First-principles data

DFT-LDA run on indium gallium zinc oxide [R3m], Zn_Ga^{×} center, 28 atoms per supercell finished: highest spin moment of any atom = 0.200 Bohr magnetons
GGA-PBEsol run on ordered Ge0.75Si0.25O2 [C2/m], Bi_Ge center (site 1 of 2), on 1 of 9 sublattice sites finished: highest spin moment of any atom = 0.212 Bohr magnetons
GGA-PBE run on PbSi2N4 [I-42d], Ga_Pb center, on 1 of 4 sublattice sites finished: highest spin moment of any atom = 0.056 Bohr magnetons
GGA-PBEsol run on zirconium(IV) oxide [Pca2_1], N_O center (3-fold site), on 1 of 16 sublattice sites (remark: doubtful: two programs disagree under PBEsol) finished: highest spin moment of any atom = 0.582 Bohr magnetons
r2SCANh run on In2Ga4As5Sb [P3m1], neutral In vacancy (next to 4 As), 36-atom cell finished: highest spin moment of any atom = 0.314 Bohr magnetons
WC run on vanadium(IV) oxide (001) surface [Pnma], 16.8 Å thin film finished: highest spin moment of any atom = 0.820 Bohr magnetons
vdW-DF2 run on Ni3Cl5Br [Cm] finished: highest spin moment of any atom = 1.443 Bohr magnetons
rev-vdW-DF2 run on MnBi2S4 [R-3m], two-dimensional structure, 1 monolayer finished: highest spin moment of any atom = 4.267 Bohr magnetons
GGA-PBE run on manganese gallium sulfide [I-4] finished: highest spin moment of any atom = 4.117 Bohr magnetons
DFT-LDA run on chromium silicon tritelluride [R-3], two-dimensional structure, 1 monolayer finished: highest spin moment of any atom = 3.568 Bohr magnetons
GGA-PBEsol run on KFeS2 [C2/c] finished: highest spin moment of any atom = 2.660 Bohr magnetons [experimental value: ordered moment 2.43 μB (powder, for Fe, neutron diffraction)]
r2SCAN+rVV10 run on rhombohedral boron nitride, v_N^{×} center, 32 atoms per supercell finished: highest spin moment of any atom = 0.102 Bohr magnetons
GGA-PBE run on GdScSi2 [Amm2], (010) surface, 6.3 Å film finished: highest spin moment of any atom = 7.061 Bohr magnetons
GGA-PBE run on CrAu4 (110) surface [I4/m], 4.6 Å thin film (remark: doubtful: differences from other cells or methods may come from unequal k-meshes, smearings or other settings) finished: highest spin moment of any atom = 3.578 Bohr magnetons
GGA-PBEsol run on Fe2GaO4 [Fd-3m] finished: highest spin moment of any atom = 3.642 Bohr magnetons
GGA-PBE run on GeSi2N4 [I-42d], neutral Si vacancy, 28-atom cell (remark: doubtful) finished: highest spin moment of any atom = 0.471 Bohr magnetons
r²SCAN run on Sc3C2F [P-3m1], v_F^{×} center, 24 atoms per supercell finished: highest spin moment of any atom = 0.043 Bohr magnetons
HSE03 run on Sr3Fe2O5Cl2 [I4/mmm] (remark: not the ground state) finished: highest spin moment of any atom = 3.886 Bohr magnetons [experimental value: ordered moment 4.4 μB (for Fe, at a low temperature, by neutron diffraction, on a powder)]
GGA-PBEsol run on rubidium nickel trichloride [P6_3/mmc] finished: highest spin moment of any atom = 1.432 Bohr magnetons [experimental value: ordered moment 1.3 μB (for Ni, neutron diffraction)]
GGA-PBEsol run on GdBi2O4I [P4/mmm] finished: highest spin moment of any atom = 6.777 Bohr magnetons
r²SCAN run on ilmenite-type nickel titanium trioxide (10-11) surface, 8.4 Å thin film finished: highest spin moment of any atom = 1.627 Bohr magnetons
r²SCAN run on ordered SnSe1.5S0.5, Ga_Sn center (next to 6 Se) in a sheet, on 1 of 12 sublattice sites finished: highest spin moment of any atom = 0.056 Bohr magnetons
GGA-PBE run on BaFe2S4 [P6_3] finished: highest spin moment of any atom = 2.711 Bohr magnetons
GGA-PBE run on MgCuO3 (0001) surface [R-3], 13.7 Å thin film finished: highest spin moment of any atom = 0.583 Bohr magnetons
GGA-PBEsol run on TaNbO5 [Pm], N_O center (site 3 of 5), doped with 5% nitrogen (remark: doubtful) finished: highest spin moment of any atom = 0.496 Bohr magnetons
GGA-PBE run on schafarzikite-type NiSb2O4 (remark: not the ground state) finished: highest spin moment of any atom = 1.562 Bohr magnetons
GGA-PBEsol run on Cu2SeSO8 [Amm2] finished: highest spin moment of any atom = 0.641 Bohr magnetons
PBE+U run on CdMnCl4 [P2/m], two-dimensional structure, 2 ML finished: highest spin moment of any atom = 4.643 Bohr magnetons
HSE run on NiAs-type chromium(II) telluride [P6_3/mmc] finished: highest spin moment of any atom = 3.970 Bohr magnetons [experimental value: ordered moment 2.45 μB (NiAs type, for Cr)]
r2SCAN+rVV10 run on CoC2N2S2 [C2/m], two-dimensional structure, 1 monolayer finished: highest spin moment of any atom = 2.463 Bohr magnetons
HSE run on VSnS4 [P2/m], two-dimensional structure, 1 monolayer finished: highest spin moment of any atom = 1.160 Bohr magnetons
GGA-PBEsol run on GeCrTe3 [R-3], two-dimensional structure, 2 ML finished: highest spin moment of any atom = 3.087 Bohr magnetons